According to SevenNet-0 (machine-learned potential), Sc$_2$InAlO$_6$ (space group R3, #146) has an elastic stiffness c44 of 77.05 GPa, a polycrystalline Poisson's ratio ν (Hill average) of 0.310, an aggregate compressional wave velocity V$_P$ of 7.593 km/s, a transverse elastic wave velocity in the polycrystal of 3.982 km/s and a Debye temperature (elastic) of 589.9 K.
According to PET-OMat-S+D3(BJ) (machine-learned potential), ScInN$_2$ (space group R3m, #160) has an elastic stiffness c44 of 35.49 GPa, a polycrystalline Poisson's ratio ν (Hill average) of 0.344, an aggregate compressional wave velocity V$_P$ of 6.123 km/s, a transverse elastic wave velocity in the polycrystal of 2.983 km/s and a Debye temperature (elastic) of 404.5 K.
At the PET-OMat-S (machine-learned potential) level, ErSc (space group P$\bar{6}$m2, #187) shows an elastic stiffness c44 of 26.99 GPa, a polycrystalline Poisson's ratio ν (Hill average) of 0.237, an aggregate compressional wave velocity V$_P$ of 3.529 km/s, a transverse elastic wave velocity in the polycrystal of 2.070 km/s and a Debye temperature (elastic) of 225.8 K.
At the PET-OMat-S (machine-learned potential) level, CeZr (space group R-3m) shows an elastic stiffness c44 of 13.73 GPa, a polycrystalline Poisson's ratio ν (Hill average) of 0.361, an aggregate compressional wave velocity V$_P$ of 3.225 km/s, a transverse elastic wave velocity in the polycrystal of 1.502 km/s and a Debye temperature (elastic) of 171.0 K.
According to SevenNet-l3i5 (machine-learned potential), LiGaS$_2$ (lithium thiogallate) (space group P3m1, #156) has an elastic stiffness c44 of 4.59 GPa.
At the PET-OMat-S (machine-learned potential) level, TaTiW$_5$Mo (space group R3m, #160) shows an elastic stiffness c44 of 91.12 GPa, a polycrystalline Poisson's ratio ν (Hill average) of 0.348, an aggregate compressional wave velocity V$_P$ of 4.772 km/s, a transverse elastic wave velocity in the polycrystal of 2.301 km/s and a Debye temperature (elastic) of 303.8 K.
At the PBE+D3(BJ) level, Hf$_3$Zr$_2$Se$_{10}$ (space group P$\bar{3}$m1, #164) shows an elastic stiffness c44 of 14.54 GPa and a polycrystalline Poisson's ratio ν (Hill average) of 0.204.
According to LAK, B1 hafnium nitride has an elastic stiffness c44 of 125.4 GPa, a polycrystalline Poisson's ratio ν (Hill average) of 0.255, an aggregate compressional wave velocity V$_P$ of 6.024 km/s, a transverse elastic wave velocity in the polycrystal of 3.457 km/s and a Debye temperature (elastic) of 502.6 K. As measured, HfN (Fm-3m) has a C44 of 150 GPa (295 K, neutron scattering), a Poisson's ratio of 0.28 (sound velocity) and a Debye temperature of 291 K (NaCl type, 298 K, diffraction, X-ray Debye-Waller factors).